{"formula": "VRuRh4", "sg": "P2/m", "xc": "MACE-MPA-0 (machine-learned potential)", "volume [Å³/atom]": 14.0}
{"formula": "Al₃Ga₂AsSb₄", "sg": "Cm, No. 8", "xc": "r²SCAN+D3(BJ)-ATM", "volume [Å³/atom]": 27.5}
{"formula": "Nb₄Te₅S", "sg": "Cm, No. 8", "xc": "MACE-MPA-0 (machine-learned potential)", "volume [Å³/atom]": 25.2}
{"formula": "Sc₆As₂S", "sg": "C2/m, No. 12", "xc": "PET-OMat-S (machine-learned potential)", "volume [Å³/atom]": 20.5}
{"formula": "LaNbMnGe2", "sg": "I-4m2", "xc": "PET-OMat-S (machine-learned potential)", "volume [Å³/atom]": 20.2}
{"formula": "Cr3Pt5", "sg": "Cmmm", "xc": "DFT (r2SCAN)", "volume [Å³/atom]": 14.8}
{"formula": "Ta₂SiGe₃", "sg": "Amm2, No. 38", "xc": "DFT (r2SCAN)", "volume [Å³/atom]": 15.7}
{"formula": "PrAu2In", "sg": "Fm-3m", "xc": "LDA+U", "volume [Å³/atom]": 21.1, "expt.": "volume = 21.95 Å³/atom (diffraction)"}
{"formula": "In₄SiGeS₁₀", "sg": "P1, No. 1", "xc": "hybrid DFT (HSE06)", "volume [Å³/atom]": 28.5}
{"formula": "Al₈Pt₂RhCo₃", "sg": "Cm, No. 8", "xc": "r²SCAN+rVV10", "volume [Å³/atom]": 13.7}
{"formula": "MgHfIr2", "sg": "Fm-3m", "xc": "r²SCAN-L", "volume [Å³/atom]": 16.1}
{"formula": "ZnMgSr₂", "sg": "P4/mmm, No. 123", "xc": "r²SCAN+SOC", "volume [Å³/atom]": 32.9}